Computed values

Crystal	Symmetry	Theory	E_f [eV atom⁻¹]	experiment
Bi2MoO5	P2_1/c	r²SCAN+rVV10	-1.65	-
Mg5Sn(CN2)6	P-3m1	r2SCAN meta-GGA	-0.55	-
CoRhZrTe6	P-31m	r²SCAN+rVV10	-0.54	-
Ca2Si (dicalcium silicide)	P4/nmm	r2SCAN meta-GGA	-0.44	Ca2Si (Pnma): formation enthalpy = -168 kJ/mol (powder, 298 K, Knudsen effusion mass spectrometry and microbalance)
La12Cu5AlSi3Se9S19	P1	rev-vdW-DF2	-1.63	-
AsF3 (arsenic trifluoride)	R3m	r²SCAN+rVV10	-2.26	-
In9B	Pmmn	r2SCAN meta-GGA	0.04	-
Ca2CoFe2N3	C2/c	r2SCAN meta-GGA	-0.63	-